DFT results

AlB4N5 (space group Cm), at 4 GPa by HSE06@PBE => theoretical minimum direct band gap 4.079 eV
NiO (space group R-3m), +1.2% biaxial strain in the (11-20) plane by DFT (PBEsol) => c 7.175 angstrom, D_calc 7.016 g cm⁻³, average distance from each atom to its closest neighbor 2.059 angstrom, minimum distance from Ni to its nearest neighbors 2.059 angstrom, maximum first-shell bond length around nickel 2.085 angstrom, strain along the (112̄0) plane normal -1.271 %; vs observed: unstrained NiO (R-3m): a = 2.95, c = 7.212 Å (2 K, neutron powder diffraction); unstrained NiO (trigonal, R-3m): density 6.79 g/cm³ (296 K, X-ray density)